First-principles data

Crystal & Symmetry & Case & Functional & Result & experimental value \\
\hline
SrHfRu$_6$Si$_4$ & P6/mmm & - & GGA-PBEsol & lattice constant a 5.474 Å; lattice constant c 7.268 Å; density 8.672 g/cm³; mean distance to the nearest neighbour 2.517 Å & - \\
BaIr$_2$B$_2$ & I4/mmm & - & GGA-PBE & lattice constant a 3.955 Å; lattice constant c 11.47 Å; density 10.06 g/cm³; mean distance to the nearest neighbour 2.399 Å & a = 3.935 Å \\
Cu$_2$FeSiTe$_4$ & Fmm2 & +1.6% biaxial strain in the (001) plane & GGA-PBEsol & lattice constant a 8.442 Å; lattice constant b 8.468 Å; lattice constant c 11.49 Å; density 5.836 g/cm³; mean distance to the nearest neighbour 2.545 Å; shortest distance from Cu to its first shell of neighbours 2.535 Å & - \\
InAl$_5$N$_6$ & Cm & +2.4% biaxial strain in the (100) plane & r²SCAN & lattice constant a 11.47 Å; lattice constant b 3.242 Å; lattice constant c 7.713 Å; density 4.013 g/cm³; mean distance to the nearest neighbour 1.918 Å; shortest distance from In to its first shell of neighbours 2.106 Å & - \\
chalcopyrite CdSnSb$_2$ & - & -1.5% biaxial strain in the (001) plane & r²SCAN & lattice constant a 6.472 Å; lattice constant c 13.20 Å; density 5.703 g/cm³; mean distance to the nearest neighbour 2.816 Å; shortest distance from Cd to its first shell of neighbours 2.811 Å; longest distance from Cd to its first shell of neighbours 2.811 Å & - \\
NaLiNb$_2$O$_6$ & R3 & - & GGA-PBE & lattice constant a 5.393 Å; lattice constant c 14.00 Å; density 4.402 g/cm³; mean distance to the nearest neighbour 1.960 Å; shortest distance from Li to its first shell of neighbours 2.182 Å; longest distance from Li to its first shell of neighbours 2.277 Å & - \\
Zr$_3$Fe$_4$Sb$_2$ & P$\bar{6}$2m & +1.5% uniaxial strain along [11-20] & GGA-PBEsol & lattice constant a 6.567 Å; lattice constant c 3.917 Å; density 8.329 g/cm³; mean distance to the nearest neighbour 2.479 Å; shortest distance from Fe to its first shell of neighbours 2.406 Å; longest distance from Fe to its first shell of neighbours 2.910 Å & - \\
ZrVN$_2$ & R$\bar{3}$m & - & r²SCAN & lattice constant a 3.120 Å; lattice constant c 14.77 Å; density 6.811 g/cm³; mean distance to the nearest neighbour 2.159 Å; shortest distance from V to its first shell of neighbours 2.136 Å; longest distance from V to its first shell of neighbours 2.136 Å & - \\
Zr$_3$O & R$\bar{3}$c & +1% uniaxial strain along [0001] & GGA-PBE & lattice constant a 5.642 Å; lattice constant c 15.79 Å; density 6.632 g/cm³; mean distance to the nearest neighbour 2.277 Å; shortest distance from Zr to its first shell of neighbours 2.277 Å; longest distance from Zr to its first shell of neighbours 2.277 Å & unstrained Zr3O (R-3c): a = 5.63, c = 15.592 Å (diffraction) \\
TiRu$_2$Al & P4/mmm & +2% uniaxial strain along [001] & GGA-PBEsol & lattice constant a 3.003 Å; lattice constant c 6.117 Å; density 8.336 g/cm³; mean distance to the nearest neighbour 2.614 Å; shortest distance from Ti to its first shell of neighbours 2.622 Å; longest distance from Ti to its first shell of neighbours 2.622 Å & - \\
Na$_4$SrSe$_2$F$_2$ & P4/mmm & - & PBE+D3(BJ) & lattice constant a 4.357 Å; lattice constant c 12.82 Å; density 2.562 g/cm³; mean distance to the nearest neighbour 2.516 Å & - \\
La2Sb & I4/mmm & +1% biaxial strain in the (001) plane & GGA-PBE & lattice constant a 4.700 Å; lattice constant c 18.12 Å; density 6.632 g/cm³; mean distance to the nearest neighbour 3.328 Å; shortest distance from Sb to its first shell of neighbours 3.330 Å; longest distance from Sb to its first shell of neighbours 3.428 Å & unstrained La2Sb (I4/mmm): a = 4.629, c = 18.098 Å (diffraction), density = 6.87 g/cm³ (298 K, X-ray density) \\
LaMnSi$_2$ & Cmcm & -1% biaxial strain in the (100) plane & GGA-PBEsol & lattice constant a 4.145 Å; lattice constant b 17.34 Å; lattice constant c 3.952 Å; density 5.847 g/cm³; mean distance to the nearest neighbour 2.525 Å; shortest distance from La to its first shell of neighbours 3.084 Å & LaMnSi2 (Cmcm): a = 4.191, b = 17.68, c = 4.073 Å (293 K, diffraction, on the paper's own axes) \\
Sn3Ge5 & Pm & at 0.5 GPa & r²SCAN & lattice constant a 6.001 Å; lattice constant b 4.243 Å; lattice constant c 17.00 Å; density 5.520 g/cm³; mean distance to the nearest neighbour 2.540 Å; shortest distance from Sn to its first shell of neighbours 2.601 Å & - \\
Ga$_2$Al$_2$N$_3$As & Pm & +1% uniaxial strain along [100] & GGA-PBEsol & lattice constant a 5.533 Å; lattice constant b 3.331 Å; lattice constant c 5.833 Å; density 4.794 g/cm³; mean distance to the nearest neighbour 1.985 Å; shortest distance from Al to its first shell of neighbours 1.849 Å & - \\
GdScO$_3$ & Pnma & -0.5% biaxial strain in the (001) plane & GGA-PBE & lattice constant a 5.755 Å; lattice constant b 7.985 Å; lattice constant c 5.538 Å; density 6.531 g/cm³; mean distance to the nearest neighbour 2.140 Å; shortest distance from Sc to its first shell of neighbours 2.099 Å & GdScO3 (orthorhombic perovskite, Pnma): a = 5.745, b = 7.931, c = 5.481 Å (Pnma setting, powder X-ray diffraction, on the paper's own axes); unstrained GdScO3 (perovskite, Pnma): density = 6.638 g/cm³ (from unit-cell volume) \\